Calculated properties

La3InB [Pm-3m] by DFT (r2SCAN) → abs. cross section per particle volume (small sphere in water, 400–700 nm) 20 μm²/μm³, abs. cross section per particle volume (small sphere in water, 700–1350 nm) 6.7 μm²/μm³
NaNiIrO4 [Imma] by r2SCAN+U → principal EFG component Vzz at the Na site -0.32 ×10²¹ V/m², quadrupole asymmetry parameter for sodium 0.74, absolute value of the nuclear quadrupole coupling constant of sodium 0.798 MHz, highest Na NQR frequency 0.434 MHz, principal EFG component Vzz at the Ni site 2.86 ×10²¹ V/m², quadrupole asymmetry parameter for nickel 0.51
Sr4GaTaO8 [Cmmm] by DFT (r2SCAN) → electron effective mass along b 0.69 mₑ, electron effective mass along [100] 1.3 mₑ, effective mass of electrons along the crystallographic c axis 3.6 mₑ
TaRu6Ga5 [Cmmm] by DFT (r2SCAN) → heat of formation -0.46 eV atom⁻¹
K4Ge2O[B4O8(OH)]2 [C2/c] by DFT (r2SCAN) → n(K 3p) per atom summed over filled states 6.0, K 3p-band center vs. VBM (occupied states) -11.40 eV, n(Ge 4s) per atom summed over filled states 0.6, Ge 4s-band center vs. VBM (occupied states) -8.24 eV, n(Ge 4p) per atom summed over filled states 1.0, Ge 4p-band center vs. VBM (occupied states) -4.90 eV
(NH4)2H2P2O6 [Pccn] by r2SCAN+rVV10 → E_above_hull 23 meV atom⁻¹, cohesive energy 4.05 eV atom⁻¹, D_calc 1.74 g/cm^3
C16H36N4NiO4P2S4 [P-1] by r2SCAN+rVV10 → electron effective mass along b 1.8 mₑ
defect chalcopyrite zinc selenogallate by hybrid DFT (HSE06) → calculated E_gap 2.52 eV [experimental value: band gap 2.2 eV (defect chalcopyrite, 298 K, approximate)]
Na3(CO3)2 [Pnnm] by DFT (r2SCAN) → minimum carbon–oxygen bond distance d_min 1.28 Å, minimum sodium–oxygen bond distance d_min 2.30 Å
La3Ga2Al [P4/mmm] by DFT (r2SCAN) → absolute value of the nuclear quadrupole coupling constant of aluminum 0.264 MHz, highest Al NQR frequency 0.079 MHz
Rb2SnTe3O12 [R-3m] by r2SCAN shifted to the HSE06 gap → refractive index n (λ → ∞) 1.82, electronic part of the relative permittivity (εel) 3.29, refractive index n (λ = 589 nm) 1.85, zero-frequency electronic birefringence Δn(0) 0.021, birefringence (λ = 589 nm) 0.022, Abbe coefficient 29
La5CoRh [P2_1/m] by DFT (r2SCAN) → mean atomic volume 31.8 Å^3/atom
Mg2NiRhSb2 [Ibam] by DFT (r2SCAN) → reflection dip wavelength λ_dip 500 nm, R_min at the reflectivity dip 31 %
Y5Pd4Ga [P4/mmm] by DFT (r2SCAN) → principal EFG component Vzz at the Ga site -3.95 ×10²¹ V/m², quadrupole asymmetry parameter for gallium 0.00, absolute value of the nuclear quadrupole coupling constant of gallium 16.4 MHz, highest Ga NQR frequency 8.18 MHz
GdRh3B [Pm-3m] by DFT (r2SCAN) → absorptive part of the interband relative permittivity at 3 eV 14, absorptive part of the interband relative permittivity at 5 eV 9.5
Mg2IrAg [P4/mmm] by DFT (r2SCAN) → K0 97 GPa
CaAg2SnSe4 [I222] by r2SCAN+rVV10 → average electron effective mass 0.31 mₑ
Rb3Mn2PaO8 [C2] by r2SCAN+U → hole eff. mass (b direction) 1.5 mₑ, valence-band hole effective mass at an angle of 2° to a 2.6 mₑ, hole effective mass at 2° from the c* axis 25 mₑ
HfNi2P2 [P-3m1] by DFT (r2SCAN) (remark: metallic, and in good metals electrons carry most of the heat) → electronic thermal conductivity from the Wiedemann–Franz law at room temperature 33 W/mK, B/G 2.23, longitudinal elastic wave velocity (vl) 5.74 km/s, transverse sound velocity 3.04 km/s, average elastic wave velocity vm 3.40 km/s, TD 419 K, theoretical minimum κL 1.1 W/mK
rhombohedral dibismuth triselenide by r2SCAN+rVV10 → shear modulus 20.4 GPa, Young's modulus 50.8 GPa, Poisson's ratio 0.25, D_calc 7.48 g/cm^3, incompressibility K 30.2 GPa, universal anisotropy 1.6 [experimental value: density 7.704 g/cm³ (paraguanajuatite, X-ray density from synthetic cell, X-ray cell), bulk modulus 32.9 GPa (powder, equation-of-state fit); Bi2Se3 (rhombohedral, R-3m): Young's modulus 58.6 GPa (298 K, 360 nm polycrystalline (001)-oriented film on sapphire, nanoindentation)]
Na2BaPu2O7 [I4/mmm] by r2SCAN shifted to the HSE06 gap → ordinary refractive index at 589 nm 2.13, index of refraction along c at a wavelength of 589 nm 2.14
GeV4Se8 [Imm2] by hybrid DFT (HSE06) → calculated E_gap 0.15 eV
CaRh12B6 [R-3m] by DFT (r2SCAN) → absorptive part of the interband relative permittivity at 3 eV 14, absorptive part of the interband relative permittivity at 5 eV 8.1
Cu(NH3)Cl [I213] by hybrid DFT (HSE06) → calculated E_gap 3.66 eV
PbRuF7 [P-1] by r2SCAN+rVV10 → mean atomic volume 13.2 Å^3/atom
V5NiPd4 [P4/mmm] by DFT (r2SCAN) → plasma energy ħω_p 3.84 eV, root-mean-square Fermi velocity 2.93 ×10⁵ m/s, ρλ 10.8 ×10⁻¹⁶ Ω m², lowest plasma frequency ωp 3.81 eV, highest plasma frequency ωp in any direction 3.88 eV, electrical resistivity times electron mean free path (ρ·λ) for transport along the best axis 10.5 ×10⁻¹⁶ Ω m²
GdAu [Cmcm] by DFT (r2SCAN) → net magnetic moment μ 0.00 μB per atom
SrNbGe3 [P6_3/mmc] by DFT (r2SCAN) → avg. Im ε_inter for λ from 800 to 2500 nm 24
Sc3Pd7Si4 [C2/m] by DFT (r2SCAN) → orbital-resolved DOS at EF for Sc 3d (eV⁻¹ per Sc atom) 0.73, orbital-resolved DOS at EF for Pd 4d (eV⁻¹ per Pd atom) 0.25, orbital-resolved DOS at EF for Si 3p (eV⁻¹ per Si atom) 0.48
Rb5Ce2F12 [C2/m] by r2SCAN+U → calculated band gap in the semiconducting spin channel 4.90 eV
MgV4O10 [Pmm2] by r2SCAN+U → energy separation to the next valence band of the same spin 0.23 eV
CeRh2P2 [P4/nmm] by DFT (r2SCAN) → maximum ρλ over the transport axes 29.6 ×10⁻¹⁶ Ω m²